formula  space group  case  functional  remark  result  lab value
Al3 Ga5 S3 Se5  No. 156  at 1.5 GPa  r2SCAN+D3(BJ)  -  direction-averaged hole mass m_h (harmonic mean) 0.488 m_e  -
wurtzite-stannite MgCu2SiSe4  -  biaxial ε_∥ = +4.5%, (010) plane  BLYP  -  direction-averaged hole mass m_h (harmonic mean) 0.742 m_e  -
Ga2 In2 S3 Te1  No. 6  -  DFT-r2SCAN  doubtful  direction-averaged hole mass m_h (harmonic mean) 0.763 m_e  -
Sn2MgO3  Pmn21  -  BLYP  -  direction-averaged hole mass m_h (harmonic mean) 0.592 m_e  -
O4 Si1 Ti1  No. 119  -  MS0  -  direction-averaged hole mass m_h (harmonic mean) 3.835 m_e  -
S3 Y2  No. 206  -  DFT-r2SCAN  -  direction-averaged hole mass m_h (harmonic mean) 0.860 m_e  -
LiZnBN2  I-4m2  -  DFT-r2SCAN  -  direction-averaged hole mass m_h (harmonic mean) 0.858 m_e; Voigt–Reuss–Hill shear modulus 28.22 GPa; Hill-averaged Young's modulus 77.44 GPa; elastic constant C11 137.3 GPa; elastic constant C12 55.11 GPa  -
Bi1 Rb1 S1 Te1  No. 160  -  optPBE-vdW  doubtful  direction-averaged hole mass m_h (harmonic mean) 0.375 m_e  -
Cl3 F1 Mg1 Tl2  No. 71  -  DFT-r2SCAN  -  direction-averaged hole mass m_h (harmonic mean) 0.648 m_e  -
K2 Mn1 S2  No. 72  [100] axis strained uniaxially by +0.75%  DFT-PBEsol  -  direction-averaged hole mass m_h (harmonic mean) 0.943 m_e; maximum local spin moment 4.058 μB; strain energy per atom 0.029 meV/atom; applied uniaxial stress (σ > 0 for tension) 0.168 GPa  unstrained K2 Mn1 S2 (orthorhombic K2 Mn1 S2 type, Ibam): ordered moment 2.279 μB (single crystal, for Mn, 4 K, single-crystal neutron diffraction)
Ga7AlTe2Se6  P3m1  -  GLLB-SC  -  direction-averaged hole mass m_h (harmonic mean) 0.365 m_e  -
Co1 Ir1 Si2 V2  No. 115  lattice parameters set to Nb2CoIrSi2 values  mBJ  -  direction-averaged hole mass m_h (harmonic mean) 0.660 m_e  -
Br4 C4 S3  No. 2  biaxial ε_∥ = -1.5%, (010) plane  r2SCAN+D3(BJ)  doubtful  direction-averaged hole mass m_h (harmonic mean) 3.119 m_e  -
Br5 Na3 Rb2  No. 12  [001] axis strained uniaxially by -0.5%  DFT-r2SCAN  -  direction-averaged hole mass m_h (harmonic mean) 1.392 m_e; strain energy per atom 0.070 meV/atom; applied uniaxial stress (σ > 0 for tension) -0.113 GPa  -
Ag1 Ga1 Mg2 Se1 Te3  No. 9  -  DFT-r2SCAN  -  direction-averaged hole mass m_h (harmonic mean) 0.345 m_e; energy measured from that of the Cm ordering with an unlike-pair fraction of 67% 19.17 meV/atom  -
Ge1 Mg1 O3  No. 99  -  rev-vdW-DF2  doubtful  direction-averaged hole mass m_h (harmonic mean) 1.188 m_e  -
BaSrTiS4  P21/m  -  DFT-r2SCAN  doubtful  direction-averaged hole mass m_h (harmonic mean) 1.172 m_e  -
InGaO3  Cmc21  -  r2SCAN+D3(BJ)  -  direction-averaged hole mass m_h (harmonic mean) 1.460 m_e  -
cubic perovskite TlMnF3  -  +2% [001] uniaxial strain, lateral dimensions fixed  mBJ  doubtful  direction-averaged hole mass m_h (harmonic mean) 5.115 m_e  -
O6 S1 Sr1 Zr1  No. 149  -  DFT (LDA)  doubtful  direction-averaged hole mass m_h (harmonic mean) 3.250 m_e  -
Au1 Cl4 K1  No. 14  -  DFT-PBEsol  -  direction-averaged hole mass m_h (harmonic mean) 2.621 m_e  -
Na2 Se2 Sr1  No. 164  biaxial ε_∥ = -2%, (11-20) plane  DFT-r2SCAN  -  direction-averaged hole mass m_h (harmonic mean) 0.795 m_e; strain energy per atom 4.863 meV/atom; average in-plane stress (tensile positive) -1.347 GPa  -
Cs4RbAuO2Te  P4/mmm  on the lattice of Cs4RbAuO2Se  DFT-r2SCAN  doubtful  direction-averaged hole mass m_h (harmonic mean) 1.745 m_e  -
AlGaV2O8  Cm  on the lattice of AlGaNb2O8  DFT-r2SCAN  doubtful: two programs disagree under PBEsol  direction-averaged hole mass m_h (harmonic mean) 2.717 m_e  -
Bi1 Ge2 Sc1 Te5  No. 156  biaxial ε_∥ = -2%, (0001) plane  r2SCAN+rVV10  -  direction-averaged hole mass m_h (harmonic mean) 0.212 m_e; strain energy per atom 6.987 meV/atom; average in-plane stress (tensile positive) -1.871 GPa  -
Co1 O2 Rb1  No. 194  -  mBEEF  -  direction-averaged hole mass m_h (harmonic mean) 3.618 m_e  -
TiP2O6F2  P-3  -  mBEEF  doubtful  direction-averaged hole mass m_h (harmonic mean) 4.594 m_e  -
C6H4F8N2O6  No. 2  -  r2SCAN+rVV10  doubtful  direction-averaged hole mass m_h (harmonic mean) 5.037 m_e  -
Al4 Ge1 S10 Si1  No. 1  -  DFT-HSE06  doubtful  direction-averaged hole mass m_h (harmonic mean) 1.079 m_e  -
K2 O4 P1 Tl1  No. 44  +1.5% (001) biaxial strain, out-of-plane dimension fixed  HLE17  doubtful  direction-averaged hole mass m_h (harmonic mean) 1.937 m_e  -
K3 O4 Sb1  No. 218  -4.5% (001) biaxial strain, out-of-plane dimension fixed  DFT-PBEsol  doubtful  direction-averaged hole mass m_h (harmonic mean) 4.526 m_e  -
C16H11ClO  No. 1  biaxial ε_∥ = -0.5%, (001) plane  rVV10  -  direction-averaged hole mass m_h (harmonic mean) 2.488 m_e; strain energy per atom 0.038 meV/atom; average in-plane stress (tensile positive) -0.123 GPa  -